Calculated properties

With r2SCAN+rVV10, we obtain for Cd4As2I3 in Pa-3 a mean atomic volume of 31 Å³ per atom. Measurements on it find a volume of 30.46 Å³/atom (diffraction). Calculations on SnGeS3 in P21/c with DFT (PBEsol) yield a mean atomic volume of 24 Å³ per atom. As measured, it has a volume of 24.47 Å³/atom (diffraction). Calculations on cubic CoSe2 in Pa-3 with DFT (PBE) yield a mean atomic volume of 17 Å³ per atom. As measured, CoSe2 (Pa-3) has a volume of 16.76 Å³/atom (diffraction). Calculations on InCuTe2 in I-42d with HSE06+D3 yield a mean atomic volume of 29 Å³ per atom. As measured, InCuTe2 (I-42d) has a volume of 29.33 Å³/atom (diffraction). Calculations on MoCdTeO6 in P-421m with r2SCAN+D3 (remark: D3 may have made this false) yield a mean atomic volume of 14 Å³ per atom. When it is measured, the volume is 14.07 Å³/atom (293 K, diffraction). With revPBE, we obtain for palladosilicide (Pd2Si) a mean atomic volume of 15 Å³ per atom. When it is measured, the volume is 13.94 Å³/atom (diffraction). With optB86b-vdW, we obtain for sulvanite-type NbCu3S4 a mean atomic volume of 20 Å³ per atom. When it is measured, the volume is 20.80 Å³/atom (294 K, diffraction). With revPBE+D3, we obtain for FeB-type HfSi a mean atomic volume of 16 Å³ per atom. In the lab, HfSi (Pnma) shows a volume of 16.97 Å³/atom (diffraction). With vdW-DF-cx, we obtain for rutile MnF2 in P42/mnm a mean atomic volume of 13 Å³ per atom. Experimentally, it has a volume of 13.10 Å³/atom (diffraction). With BLYP, we obtain for L12 Pt3Lu a mean atomic volume of 18 Å³ per atom. In the lab, Pt3Lu (Pm-3m) shows a volume of 16.33 Å³/atom (diffraction). With r2SCAN0, we obtain for AlB2-type YB2 in P6/mmm a mean atomic volume of 12 Å³ per atom. When it is measured, the volume is 12.12 Å³/atom (diffraction). With HSE06+D3, we obtain for Dy2O3 in Ia-3 a mean atomic volume of 15 Å³ per atom. Measurements on Dy2O3 (Ia-3) find a volume of 15.01 Å³/atom (diffraction).